First-principles data

La2Sn2O7 (Fd-3m) by AMSET (on r2SCAN's bands) → μn (photodiode) 85.1 cm2/V·s, photodiode hole mobility μh 7.4 cm2/V·s
Lu2(CN2)3 (R-3c) by r²SCAN → r2SCAN phonon thermal conductivity in the a direction at 300 K from Boltzmann transport theory 2.82 W/(m·K), BTE-calculated b-direction phonon thermal conductivity κph at 300 K in r2SCAN 2.82 W/(m·K), lattice thermal conductivity along the c axis at 300 K (BTE, r2SCAN) 4.74 W/(m·K), phonon mean free path at which the normalized cumulative κL reaches 0.5 (BTE with r2SCAN, T = 300 K) 19.1 nm, Tr(κL)/3 of the isotopically pure material at 300 K (BTE, r2SCAN functional) 3.46 W/(m·K), four-phonon scattering fraction for heat-carrying modes at 300 K from the Boltzmann transport equation with r2SCAN 38.0 %
Ta5Si3N (P6_3/mcm) by PBEsol → bulk modulus B 241 GPa
LuCuS2 (P3m1) by HSE06+D3 → net magnetic moment μ 0.00 Bohr magnetons per atom
Y2FeCo2 (Cmce) by r²SCAN → bulk modulus B 88 GPa
NaLiTe (Pnma) by an independent-particle absorption spectrum (r2SCAN, shifted to HSE06's gap) → Abbe number (νd) 11.0, optical absorption edge taken at α = 1 μm⁻¹ 3.25 eV, long-wavelength birefringence in the independent-particle approximation 0.007, polarization-dependent absorption edge shift 0.13 eV, independent-particle refractive index in the long-wavelength limit 2.25, ε∞ (IPA) 5.05
Co2AlB2 (Cmmm), (041)-oriented surface by r²SCAN → WF 4.90 eV
La3BiS6 (P2_1/m), temperature: 900, bands: hse06, carriers: holes, doping: 19 by perturbation theory (r2SCAN) → high-frequency dielectric constant used as input to AMSET 8.2
Cu2GaAlO4 (P-3m1), temperature: 300, bands: hse06, carriers: holes, doping: 19 by r2SCAN's bands fitted to HSE06's (with spin-orbit coupling) → HSE06+SOC band gap of the bands used 2.86 eV
InGa2P3 (Cc) by Boltzmann equation in r2SCAN+rVV10 → off-diagonal share of the lattice thermal conductivity at 300 K from r2SCAN Boltzmann transport 0.23 %, ratio of κL in the most conductive direction to that in the least conductive at 300 K (Boltzmann transport, r²SCAN) 1.14, lowest directional κL at 300 K (r2SCAN, phonon BTE) 36.49 W/(m·K), average relative linewidth ⟨Γ/ω⟩ at 300 K from the r2SCAN phonon Boltzmann equation 0.32 %, average κ_lat (r2SCAN+vdW, 300 K) 38.4 W/(m·K)
KNdTe2 (R-3m), temperature: 300, mass of: K, mass: 132.9 by Boltzmann equation in r2SCAN+rVV10, with K's mass set to 132.9 → wave-like tunneling fraction of the lattice thermal conductivity at 300 K from the Boltzmann transport equation in r2SCAN with the mass of one element altered 2.97 %, four-phonon scattering fraction for heat-carrying modes at 300 K from the Boltzmann transport equation with r2SCAN and an altered atomic mass for one element 11.3 %, κ-weighted median phonon MFP at 300 K with mass substitution on one element (Boltzmann transport, r2SCAN meta-GGA) 15.1 nm, κph,a (300 K, r2SCAN BTE, modified mass for one atomic species) 2.53 W/(m·K), b-axis lattice thermal conductivity at 300 K (BTE, r2SCAN) with the atomic mass of one element changed 2.53 W/(m·K), lattice thermal conductivity along the c axis at 300 K (BTE, r2SCAN, one element's mass modified) 1.71 W/(m·K)
SrGeO3 (P-1) by HSE06 → theoretical electronic band gap 5.11 eV; vs measured: SrGeO3 (cubic perovskite, Pm-3m): band gap 2.7 eV